Compound & Symmetry & expt. & Theory & Remark & Result \\
\hline
ScNbO₄ & Pnc2 & ScNbO4 (monoclinic wolframite-type, P2/c): band gap 4.8 eV (powder, UV-vis diffuse reflectance) & HSE06 & - & theoretical smallest direct band-gap energy E_g,dir 4.92 eV \\
Sr(OCN)₂ & Fdd2 & - & HSE06 & - & theoretical smallest direct band-gap energy E_g,dir 6.43 eV \\
1T-MnO₂ & P-3m1 & MnO2 (β, P42/mnm): band gap 0.26 eV & r2SCAN+U+rVV10 & - & theoretical smallest direct band-gap energy E_g,dir 2.27 eV \\
BaMg₄GeSb₂ & R-3m & - & HSE06 & - & theoretical smallest direct band-gap energy E_g,dir 1.32 eV \\
CsRbV₂H₆ & P-6m2 & - & HSE06 & - & theoretical smallest direct band-gap energy E_g,dir 3.67 eV; D_calc 3.14 g/cm³ \\
CsK₂Sb & Fm-3m & band gap 1.0 eV (cubic, AlCu2Mn type, p-type) & HSE06 & - & theoretical smallest direct band-gap energy E_g,dir 1.56 eV; D_calc 3.39 g/cm³; energy above the convex hull of competing phases -5 meV atom⁻¹ \\
Ra₂BaWO₆ & I4/m & - & HSE06 & - & theoretical smallest direct band-gap energy E_g,dir 4.23 eV \\
Ag₃AuO₂ & R-3m & - & HSE06 & - & theoretical smallest direct band-gap energy E_g,dir 1.63 eV \\
Rb₂SiS₃ & C2/m & - & HSE06 & - & theoretical smallest direct band-gap energy E_g,dir 4.00 eV \\
trirutile ZnTa₂O₆ & - & ZnTa2O6 (Pbcn): band gap 4.36 eV & r2SCAN & - & theoretical smallest direct band-gap energy E_g,dir 3.45 eV \\
Nb₂Ir₂GaSb & I-42d & - & HSE06 & - & theoretical smallest direct band-gap energy E_g,dir 0.97 eV \\
MoF₃ & Cmmm & MoF3 (R-3c): density 4.64 g/cm³ & HSE06 & - & theoretical smallest direct band-gap energy E_g,dir 3.91 eV; D_calc 3.90 g/cm³ \\
CoPt₃O₆ & Cmmm & - & r2SCAN+U & - & theoretical smallest direct band-gap energy E_g,dir 0.52 eV \\
RbSbTe₂ & P6₃/mmc & - & HSE06 & - & theoretical smallest direct band-gap energy E_g,dir 1.56 eV \\
TmScTeS₂ & C2/m & - & HSE06 & 4f levels left out & theoretical smallest direct band-gap energy E_g,dir 2.44 eV \\
CsLa2F7 & C2/c & - & PBE & - & theoretical smallest direct band-gap energy E_g,dir 5.91 eV \\
Cs₂MgCrF₆ & P4/mmm & - & r2SCAN+U & - & theoretical smallest direct band-gap energy E_g,dir 2.02 eV \\
BaNiF₆ & R-3m & - & HSE06 & - & theoretical smallest direct band-gap energy E_g,dir 4.06 eV \\
CuAlSiSe₄ & I-4 & CuAlSiSe4 (tetragonal): density 4.23 g/cm³ & HSE06 & - & theoretical smallest direct band-gap energy E_g,dir 3.24 eV; D_calc 4.38 g/cm³; energy above the convex hull of competing phases 20 meV atom⁻¹ \\
Ba2CuMoO6 & I4/mmm & - & HSE06 & - & theoretical smallest direct band-gap energy E_g,dir 3.16 eV; D_calc 6.61 g/cm³ \\
alpha-AgF2 & Pbca & band gap 2.2 eV (alpha-AgF2, ceramic, spectroscopic ellipsometry) & HSE06 & - & theoretical smallest direct band-gap energy E_g,dir 2.68 eV \\
Sr₂Mg(BO₃)₂ & C2/m & optical gap 7.21 eV (single crystal, UV cut-off edge in transmission) & r2SCAN+rVV10 & - & theoretical smallest direct band-gap energy E_g,dir 5.46 eV \\
Cs2SeCl6 & Fm-3m & - & PBE & - & theoretical smallest direct band-gap energy E_g,dir 2.87 eV \\
Cs2KCoF6 & Fm-3m & - & HSE06 & - & theoretical smallest direct band-gap energy E_g,dir 5.42 eV \\
Ag₃AsSe₃ & R3c & - & HSE06 & - & theoretical smallest direct band-gap energy E_g,dir 1.87 eV \\
LiScTi₂O₆ & R3 & - & HSE06 & - & theoretical smallest direct band-gap energy E_g,dir 5.28 eV \\
LaMoN₃ & Pbcm & - & HSE06 & - & theoretical smallest direct band-gap energy E_g,dir 2.08 eV \\
CaTa2O5Cl2 & I4/mmm & - & HSE06 & - & theoretical smallest direct band-gap energy E_g,dir 3.81 eV \\
HfOF₂ & I4₁22 & - & HSE06 & - & theoretical smallest direct band-gap energy E_g,dir 7.26 eV \\
SrZrGeO₅ & C2/c & - & HSE06 & - & theoretical smallest direct band-gap energy E_g,dir 5.52 eV \\
SiF4 & I-43m & density 2.12 g/cm³ (cubic) & HSE06+D3 & - & theoretical smallest direct band-gap energy E_g,dir 10.91 eV; D_calc 2.17 g/cm³ \\
Rb₂CuFeF₆ & I4/mmm & - & r2SCAN+U & - & theoretical smallest direct band-gap energy E_g,dir 0.58 eV \\